Calculated properties

compound  space group  case  method  remark  result  lab value
LiMgAs  P4/nmm  on the lattice of LiMgSb  GGA-PBEsol  -  elastic stiffness c44 3.80 GPa  -
Mo  Im-3m  -  GGA-PBEsol  -  elastic stiffness c44 109.8 GPa; temperature of fusion (T_fus) 2796 K; isotropic Poisson ratio (VRH) 0.301; speed of sound (longitudinal, polycrystalline) 6.599 km/s; transverse elastic wave velocity in the polycrystal 3.523 km/s; elastic Debye temperature θ_D 471.3 K  C44 = 109.2 GPa (single crystal, 273 K), melting point = 2617 °C (cubic), Poisson's ratio = 0.321 (bcc, 293 K), longitudinal speed of sound = 6.29 km/s (293 K), transverse speed of sound = 3.35 km/s (polycrystal, 295 K), Debye temperature = 460 K (calorimetric, low-temperature specific heat)
Sn2Si  P3m1  -  GFN1-xTB (tight binding)  -  elastic stiffness c44 17.87 GPa; isotropic Poisson ratio (VRH) 0.360; empirically estimated Vickers hardness 2.792 GPa; speed of sound (longitudinal, polycrystalline) 4.129 km/s; transverse elastic wave velocity in the polycrystal 1.930 km/s; elastic Debye temperature θ_D 209.1 K  -
Ru  Fm-3m  -  GGA-PBE  -  elastic stiffness c44 249.0 GPa; isotropic Poisson ratio (VRH) 0.246; speed of sound (longitudinal, polycrystalline) 6.832 km/s; transverse elastic wave velocity in the polycrystal 3.965 km/s; elastic Debye temperature θ_D 545.4 K  Ru (P63/mmc): longitudinal speed of sound = 6530 m/s; Ru (hcp, P63/mmc): Poisson's ratio = 0.251, transverse speed of sound = 3740 m/s, or 3.74 km/s; Ru (hexagonal, P63/mmc): Debye temperature = 600 K (approximate)
fcc La  Fm-3m  -  GGA-PBEsol  -  elastic stiffness c44 24.27 GPa  C44 = 18 GPa (fcc)
ordered Mg0.2Zn0.8S0.8Se0.2  R3m  -  MACE-MPA-0 (machine-learned potential)  -  elastic stiffness c44 23.20 GPa; isotropic Poisson ratio (VRH) 0.311; speed of sound (longitudinal, polycrystalline) 5.135 km/s; transverse elastic wave velocity in the polycrystal 2.691 km/s; elastic Debye temperature θ_D 322.1 K  -
lonsdaleite silicon  -  -  PET-MAD-S 1.6 (machine-learned potential)  -  elastic stiffness c44 45.97 GPa; isotropic Poisson ratio (VRH) 0.237; empirically estimated Vickers hardness 8.382 GPa; speed of sound (longitudinal, polycrystalline) 8.359 km/s; transverse elastic wave velocity in the polycrystal 4.905 km/s; elastic Debye temperature θ_D 594.3 K  Si (Fd-3m): Vickers hardness = 12 GPa, longitudinal speed of sound = 9.101 km/s, transverse speed of sound = 5.34 km/s, Debye temperature = 640 K (bulk value); Si (cubic, Fd-3m): Poisson's ratio = 0.28
TiMoS4  P-6m2  -  LDA  -  elastic stiffness c44 11.21 GPa  -
InGa2YN4  P3m1  -  PET-MAD-S 1.6 (machine-learned potential)  -  elastic stiffness c44 13.63 GPa  -
cinnabar-type mercury telluride  -  -  r²SCAN  -  elastic stiffness c44 15.00 GPa; isotropic Poisson ratio (VRH) 0.216; speed of sound (longitudinal, polycrystalline) 1.813 km/s; transverse elastic wave velocity in the polycrystal 1.091 km/s; elastic Debye temperature θ_D 112.4 K  HgTe (F-43m): Poisson's ratio = 0.344 (isotropic average of measured elastic constants), longitudinal speed of sound = 2.76 km/s (298 K); HgTe (sphalerite, F-43m): Debye temperature = 141 K
ordered GaP0.4As0.4Sb0.2  I-4m2  -  MACE-MPA-0 (machine-learned potential)  -  elastic stiffness c44 48.38 GPa; isotropic Poisson ratio (VRH) 0.271; empirically estimated Vickers hardness 5.400 GPa; speed of sound (longitudinal, polycrystalline) 4.865 km/s; transverse elastic wave velocity in the polycrystal 2.727 km/s; elastic Debye temperature θ_D 315.2 K  -
bismuth telluride  R-3m  -  PET-MAD-S 1.6+D3(BJ) (machine-learned potential)  -  elastic stiffness c44 18.88 GPa; isotropic Poisson ratio (VRH) 0.265  C44 = 25 GPa (Brillouin scattering near the c axis)
rock-salt TiN  Fm-3m  -  LDA  -  elastic stiffness c44 177.8 GPa; isotropic Poisson ratio (VRH) 0.228; speed of sound (longitudinal, polycrystalline) 10.35 km/s; transverse elastic wave velocity in the polycrystal 6.146 km/s; elastic Debye temperature θ_D 970.7 K  C44 = 170 GPa (cubic), Poisson's ratio = 0.22, longitudinal speed of sound = 9.4 km/s (Brillouin scattering), transverse speed of sound = 5.72 km/s (Brillouin scattering), Debye temperature = 636 K (B1, calorimetric, computed per mole of metal atoms, not per mole of all atoms, low-temperature specific heat)
FeCoPd  P3m1  -  EAM (force field)  -  elastic stiffness c44 46.98 GPa; isotropic Poisson ratio (VRH) 0.356; speed of sound (longitudinal, polycrystalline) 4.943 km/s; transverse elastic wave velocity in the polycrystal 2.339 km/s; elastic Debye temperature θ_D 335.9 K  -
ordered Hg0.5Zn0.5Se  P3m1  -  GGA-PBEsol  doubtful  elastic stiffness c44 16.66 GPa; isotropic Poisson ratio (VRH) 0.354; speed of sound (longitudinal, polycrystalline) 3.399 km/s; transverse elastic wave velocity in the polycrystal 1.616 km/s; elastic Debye temperature θ_D 183.7 K  -
Be12Zr  I4/mmm  -  PET-OMAD-S (machine-learned potential)  -  elastic stiffness c44 108.2 GPa  -
InGaBi2  P-4m2  -  PET-OMat-S (machine-learned potential)  -  elastic stiffness c44 19.07 GPa  -
GaAlNP  P3m1  -  PET-OMat-S (machine-learned potential)  -  elastic stiffness c44 44.15 GPa  -
CuInSn2O6  R3  -  MACE-MPA-0 (machine-learned potential)  -  elastic stiffness c44 34.48 GPa; isotropic Poisson ratio (VRH) 0.320; speed of sound (longitudinal, polycrystalline) 5.114 km/s; transverse elastic wave velocity in the polycrystal 2.632 km/s; elastic Debye temperature θ_D 375.2 K  -
ordered HgS0.25Se0.5Te0.25  P3m1  -  GGA-PBE  -  elastic stiffness c44 11.20 GPa; isotropic Poisson ratio (VRH) 0.356; speed of sound (longitudinal, polycrystalline) 2.797 km/s; transverse elastic wave velocity in the polycrystal 1.324 km/s; elastic Debye temperature θ_D 140.6 K  -
ordered Ge1.5Sn1.5N4  P-6  -  MACE-MPA-0 (machine-learned potential)  -  elastic stiffness c44 38.71 GPa; isotropic Poisson ratio (VRH) 0.327; empirically estimated Vickers hardness 7.153 GPa; speed of sound (longitudinal, polycrystalline) 5.764 km/s; transverse elastic wave velocity in the polycrystal 2.925 km/s; elastic Debye temperature θ_D 398.5 K  -
wurtzite GaN  P63mc  on the lattice of AlN  MACE-MPA-0 (machine-learned potential)  -  elastic stiffness c44 78.90 GPa; isotropic Poisson ratio (VRH) 0.318; speed of sound (longitudinal, polycrystalline) 7.340 km/s; transverse elastic wave velocity in the polycrystal 3.791 km/s; elastic Debye temperature θ_D 573.8 K  unstrained GaN (P63mc): Poisson's ratio = 0.255 (isotropic average of measured elastic constants), longitudinal speed of sound = 7.8 km/s (from the single-crystal elastic constants), transverse speed of sound = 4.444 km/s (single crystal, average of measured single-crystal elastic constants), Debye temperature = 653 K (single crystal, from elastic constants, average of measured single-crystal elastic constants); unstrained GaN (wurtzite, P63mc): C44 = 105 GPa (single crystal, bulk)
K2Na2OI2  I4/mmm  -  SevenNet-l3i5 (machine-learned potential)  -  elastic stiffness c44 5.26 GPa  -
MgGa2GeN4  I-4  -  PET-MAD-S 1.6 (machine-learned potential)  -  elastic stiffness c44 148.5 GPa  -
YGaAlN3  P3m1  -  r²SCAN  doubtful: the cell is unstable against strain in DFT  elastic stiffness c44 80.77 GPa  -
ScNbTe2  P-3m1  -  PET-OMAD-S (machine-learned potential)  -  elastic stiffness c44 104.4 GPa; isotropic Poisson ratio (VRH) 0.244; speed of sound (longitudinal, polycrystalline) 4.808 km/s; transverse elastic wave velocity in the polycrystal 2.797 km/s; elastic Debye temperature θ_D 328.3 K  -
SnAl7  P4/mmm  -  PET-OMAD-S (machine-learned potential)  -  elastic stiffness c44 27.02 GPa  -
bcc tantalum  -  -  GGA-PBEsol  -  elastic stiffness c44 84.65 GPa  C44 = 82.47 GPa (single crystal, 298 K, ultrasonic pulse superposition)
Al2NP  P-4m2  on the lattice of Ga2NP  MACE-MPA-0 (machine-learned potential)  -  elastic stiffness c44 73.43 GPa; isotropic Poisson ratio (VRH) 0.264; speed of sound (longitudinal, polycrystalline) 7.569 km/s; transverse elastic wave velocity in the polycrystal 4.288 km/s; elastic Debye temperature θ_D 562.2 K  -
ScInO3  R3c  -  MACE-MPA-0+D3(BJ) (machine-learned potential)  -  elastic stiffness c44 74.12 GPa; isotropic Poisson ratio (VRH) 0.311; speed of sound (longitudinal, polycrystalline) 6.929 km/s; transverse elastic wave velocity in the polycrystal 3.628 km/s; elastic Debye temperature θ_D 522.1 K  -
VCoNiSi6  I4mm  -  SevenNet-l3i5 (machine-learned potential)  -  elastic stiffness c44 70.31 GPa; isotropic Poisson ratio (VRH) 0.397  -
Sn3S2Se  P-3m1  on the lattice of Pb3S2Se  r²SCAN  -  elastic stiffness c44 34.83 GPa; isotropic Poisson ratio (VRH) 0.215; speed of sound (longitudinal, polycrystalline) 3.900 km/s; transverse elastic wave velocity in the polycrystal 2.348 km/s; elastic Debye temperature θ_D 255.9 K  -